tetragonal La2InH2 [#139]
functional: DFT (r2SCAN)
mass per unit volume: 6.11 g cm⁻³
decomposition energy ΔEd (compound minus competing phases): -20 meV per atom
atomisation energy per atom: 3.71 eV/atom
total DOS at the Fermi energy: 0.31 per eV per atom

(02-21) rhombohedral PdGe64 surface [#166]
functional: DFT (r2SCAN)
surface energy γ: 1.07 J/m2

tetragonal Mg2GeN2 [#135]
functional: DFT (r2SCAN)
bulk modulus B: 111 GPa

Ag2GaAlO4 [P-3m1]
functional: an optimally tuned hybrid with spin-orbit coupling
calculated E_gap: 3.16 eV

rhombohedral Pd3Te8 [#148]
functional: DFT (r2SCAN)
remark: with most of the surface rearranged
elongation ratio of the Wulff shape: 1.14
Wulff shape flatness: 1
surface area fraction of the dominant form on the equilibrium crystal shape: 41 %
Wulff-shape surface energy Σγ_hkl A_hkl/ΣA_hkl: 0.30 J/m2
formation energy ΔEf for a 5 nm crystallite: -0.170 eV/atom
particle sphericity from the Wulff construction: 0.94

Na2ZnSiS4 [I-4], (301) surface
functional: DFT (r2SCAN)
surface energy γ: 0.45 J/m2

triclinic Cd2P2O7 [#2]
functional: mBJ
calculated difference between the lowest direct gap and the fundamental band gap in mBJ: 0.31 eV

Ag2FeSnSe4 [Pmn21]
functional: DFT (r2SCAN)
shear modulus μ: 14 GPa
E: 38 GPa

monoclinic KAu2Cd3 [#12]
functional: DFT-LDA
enthalpy of formation: -0.17 eV/atom

RuSi15C16 [Cm], wavelength: 450
functional: HSE06 with independent particles
electronic dielectric constant ε∞ (HSE06, IPA): 7.09

trigonal HoCuTeS [#156]
functional: r²SCAN+rVV10
mass per unit volume: 6.76 g cm⁻³
decomposition energy ΔEd (compound minus competing phases): 64 meV per atom

orthorhombic Zr2AlSi2 [#71]
functional: DFT (r2SCAN)
V/N: 17.2 Å^3/atom

FeNiSi [Pnma]
functional: DFT (r2SCAN)
maximum on-site magnetic moment: 2.32 μ_B
magnetisation μ0M: 0.00 T
magnitude of the spin polarisation P at the Fermi energy: 0.00 %
energy change from FM to the most stable non-FM ordering: -17 meV per magnetic atom

cubic PtAlSi [#216]
functional: DFT (r2SCAN)
V/N: 16.2 Å^3/atom

fresnoite-type Rb2V3O8
functional: r²SCAN+U+rVV10
V/N: 16.6 Å^3/atom

tetragonal MgRu2O6 [#136], interstitial carbon atom
functional: DFT (r2SCAN)
excess volume of the cell with one added C atom over the pristine cell: 7.1 Å3
net cell magnetic moment change ΔM for one added C atom: 0.87 μ_B

Sr2OTe [P4/nmm]
functional: hybrid DFT (HSE06)
calculated E_gap: 1.90 eV

tetragonal Pa2SnSb3 [#115]
functional: DFT (r2SCAN)
bulk modulus B: 87 GPa

tetragonal Mn3Si [#107]
functional: DFT (r2SCAN)
V/N: 12.6 Å^3/atom
observed: Mn3Si (Fm-3m): volume 11.67 Å³/atom (diffraction)

(131) orthorhombic Ni5InAl2 surface [#65], spin polarisation off
functional: DFT (r2SCAN)
surface energy γ: 1.84 J/m2

(210) orthorhombic Ba3WN4 surface [#61]
functional: DFT (r2SCAN)
surface energy γ: 0.77 J/m2

monoclinic AgMo2SbO8 [#12]
functional: r²SCAN+rVV10
V/N: 13.0 Å^3/atom

(102) stannite-type CuZn2GaS4 surface
functional: DFT (r2SCAN)
adsorption energy of the undissociated H2 molecule with the r²SCAN meta-GGA: -0.07 eV

monoclinic Pd7Se2 [#14]
functional: DFT (r2SCAN)
enthalpy of formation: -0.17 eV/atom

monoclinic Li18Ta17TcO36 [#8], spin polarisation off
functional: DFT (r2SCAN)
V/N: 9.5 Å^3/atom

BiIn3Te2 [I4/mmm], (110) surface
functional: RPBE
workfunction: 4.24 eV

triclinic Cu7GaAl4 [#2]
functional: a learned potential, on slabs that it relaxed and DFT didn't
weighted surface energy ⟨γ⟩ from the Wulff construction (slabs optimised with an ML potential, not with DFT): 1.432 J/m2
fractional contribution of the dominant facet family to the Wulff surface area, using MLFF-relaxed rather than DFT-relaxed slabs: 22 %
equilibrium crystal shape (ECS) flatness (slabs relaxed by ML potential, not DFT): 1.04
equilibrium crystal shape (ECS) elongation from MLFF-relaxed slabs without DFT relaxation: 1.02
sphericity of the equilibrium crystal shape from slabs relaxed with a machine-learning potential rather than DFT: 0.92

(31-1) monoclinic Ag3BiSe4 surface [#12]
functional: r²SCAN+rVV10
surface energy γ: 0.60 J/m2

hexagonal LaMg3Sb3 [#194]
functional: r²SCAN+rVV10
mass per unit volume: 4.43 g cm⁻³
decomposition energy ΔEd (compound minus competing phases): 18 meV per atom
atomisation energy per atom: 3.35 eV/atom

triclinic Ag16Be8Si8Te31S [#1]
functional: HSEsol
calculated Eg (with SOC): 1.53 eV
mass per unit volume: 5.82 g cm⁻³
decomposition energy ΔEd (compound minus competing phases): 12 meV per atom

rhombohedral AlGeTe [#166]
functional: hybrid DFT (HSE06)
enthalpy of formation: -0.37 eV/atom

URhGa5 [P4/mmm]
functional: DFT (r2SCAN)
minimum swap energy ΔE_swap over pairs of unlike atoms: 2.24 eV